cubic double perovskite Rb2KBiF6: calculated and measured properties

Lattice constant a. Measurements give 9.369 Å (diffraction). Calculations give 9.47 Å with PBEsol.

Volume. Experiment gives 20.56 Å³/atom (diffraction). Calculations give 20.06 Å³/atom with LDA, 21.46 Å³/atom with WC, 21.23 Å³/atom with PBEsol, 21.94 Å³/atom with HSE06, 22.44 Å³/atom with PET-OMat-S (machine-learned potential), 22.52 Å³/atom with PBE and 21.34 Å³/atom with r2SCAN.